Calculated properties

## Ag2Ge3 in P63/mmc, #194
r2SCAN meta-GGA results
remark: doubtful: it relaxed to a cell whose proportions differ from the given one's by over 8%
bulk modulus: 70 GPa

## Pt2CoNiAl6 in Pm, +1.5% biaxial strain in the (001) plane
r2SCAN meta-GGA results
longest distance from Pt to its first shell of neighbours: 2.942 Å
strain normal to the (001) plane: -1.094 %

## VRuCoPt in Pmmm
r2SCAN meta-GGA results
volume: 13 Å³/atom

## S4Se2Sn3, 2D sheet, +3% in-plane biaxial strain
PBEsol+D3 results
ionization potential: 6.4 eV

## BrIrO in Pmmn, #59
HSE06+D3(BJ) results
calculated smallest direct gap: 1.886 eV

## Al4NiPtRu2 in P4mm, #99
WC results
volume: 13 Å³/atom

## Ag3AsO4 in P-43n, at 6 GPa
SG4 results
density of states within about 0.4 eV of the Fermi level: 0.308 states/eV per atom

## AuO2Sr in C2/m, #12, under uniaxial strain of -1.5% in the [010] direction
MS-B86bl results
electron effective mass: 0.56 m_e

## In4BiS3 in I4/mmm, at 6 GPa
DFT (PBEsol) results
calculated band gap: 0.0 eV

## Ni2O6Y in P-31m, #162
r2SCAN meta-GGA results
magnetic moment: 0.1 μB/atom

## Ag2Au2Pt in Cm, #8
r2SCAN meta-GGA results
formation energy: 0.0 eV/atom

## CdLi2Si in F-43m, #216
DFT (PBEsol) results
remark: without LO-TO splitting
highest zone-center phonon: 347 cm-1

## BiKZn in P4/nmm, #129
DFT (PBEsol) results
lowest optical phonon at the zone centre (negative if imaginary): 21.77 cm⁻¹

## Mo4Al in I4/m
DFT (PBEsol) results
volume: 15 Å³/atom

## Ag2O4Sc in I41/a, #88, biaxially strained by +2% in the (001) plane
PET-OMat-S (machine-learned potential) results
volume: 12 Å³/atom

## In2Al4As5P in P3m1, on the lattice of Ga2Al4As5P
optB88-vdW results
calculated band gap: 1.1 eV

## Cd2Sb2Zn in P3m1, #156, in the unit cell of Mg2ZnSb2
HSE06 hybrid DFT results
density of states within about 0.2 eV of the Fermi level: 0.232 states/eV per atom

## Y2AlSi in Amm2
DFT (PBEsol) results
remark: without LO-TO splitting
highest zone-center phonon: 358 cm-1

## Ga2Mn in P4/mmm, #123
DFT (PBEsol) results
bulk modulus: 113 GPa

## InSeBr (indium selenide bromide) in P3m1, #156
HSEsol results
onset of strong absorption (10 per μm): 3.126 eV
reflectance at 589 nm: 19.93 %
refractive index at 589 nm: 2.613
extinction coefficient at 589 nm: 0.000
refractive index at 193 nm: 2.456
extinction coefficient at 193 nm: 2.008

## wurtzstannite CZTS, +2.4% biaxial strain in (010), no Poisson relaxation
SevenNet-l3i5 (machine-learned potential) results
energy relative to the unstrained cell: 10.40 meV/atom
mean in-plane stress, positive in tension: 3.236 GPa

## MnNi6 in C2/m
HISS results
density of states within about 0.2 eV of the Fermi level: 0.234 states/eV per atom
spin polarisation near the Fermi level: -24.14 %
largest spin moment on one atom: 4.059 μB

## cubic strontium molybdate(IV)
r2SCAN meta-GGA results
lattice constant a: 3.972 Å
density: 6.138 g/cm³
mean distance to the nearest neighbour: 2.150 Å
measured: a = 3.975 Å (cubic perovskite, ceramic, 300 K, powder X-ray diffraction), density = 6.12 g/cm³ (perovskite, from unit-cell volume)

## brownmillerite-type dicalcium aluminate
HSE06+BSE results
refractive index at 589 nm with excitons: 1.884

## ZrIrCo4 in F-43m
DFT-LDA results
formation energy: -0.3 eV/atom

## MgZn4S3Se2 in R3m
r2SCAN meta-GGA results
electron effective mass: 0.18 m_e

## Mo4Ti3 in I4/mmm, #139
r2SCAN meta-GGA results
density of states within about 0.2 eV of the Fermi level: 1.346 states/eV per atom

## Cl7FGe2Ti in Cm, #8
r2SCAN+rVV10 results
mean distance from the Ti site to its first shell of neighbours: 1.786 Å

## F4Gd3S2 in I4/mmm, #139, under uniaxial strain of +1.5% in the [001] direction
HSE06 hybrid DFT results
density of states within about 0.2 eV of the Fermi level: 0.153 states/eV per atom
spin polarisation near the Fermi level: 51.94 %
largest spin moment on one atom: 7.032 μB
energy relative to the unstrained cell: 1.434 meV/atom
uniaxial stress, positive in tension: 1.697 GPa

## BiHgNaSr in F-43m, #216, biaxially strained by -3% in the (001) plane
HSE03 results
calculated band gap: 0.4 eV

## Ga6InP4Sb3 in Cm, #8, under uniaxial strain of +1% in the [010] direction
r2SCANh results
calculated band gap: 0.9 eV

## Ba2Ga3Al4Ge in P-4m2
optB88-vdW results
density of states within about 0.2 eV of the Fermi level: 0.230 states/eV per atom